formula & space group & expt. & method & result \\
\hline
nickel orthosilicate spinel & - & Ni2SiO4 (Pnma): ordered moment = 2.03 μB (for Ni, 2 K, neutron powder diffraction) & r²SCAN+rVV10 & spin moment of Ni 1.65 μB \\
vaesite (nickel disulfide) & - & ordered moment = 1.17 μB (for Ni, 4.2 K, neutron powder diffraction) & BLYP & spin moment of Ni 0.85 μB \\
α-NiS & P63/mmc & ordered moment = 1.5 μB (B8 (NiAs type), for Ni, at 0 K) & r2SCAN & spin moment of Ni 1.22 μB \\
orthorhombic Ruddlesden–Popper La4310 & Cmce & - & PBE+U & spin moment of Ni 1.52 μB \\
Li$_{3}$NiCoMnO$_{6}$ & C2 & - & optB86b-vdW & spin moment of Ni 1.42 μB; spin moment of Mn 2.42 μB \\
L21 Ni$_{2}$HfAl & - & - & rVV10 & spin moment of Ni 0.00 μB \\
Heusler Ni$_{2}$VGa & - & - & PBEsol & spin moment of Ni 0.00 μB; spin moment of V 0.00 μB \\
Ba$_{3}$NiSb$_{2}$O$_{9}$ & P6$_{3}$mc & - & r²SCAN+rVV10 & spin moment of Ni 1.61 μB \\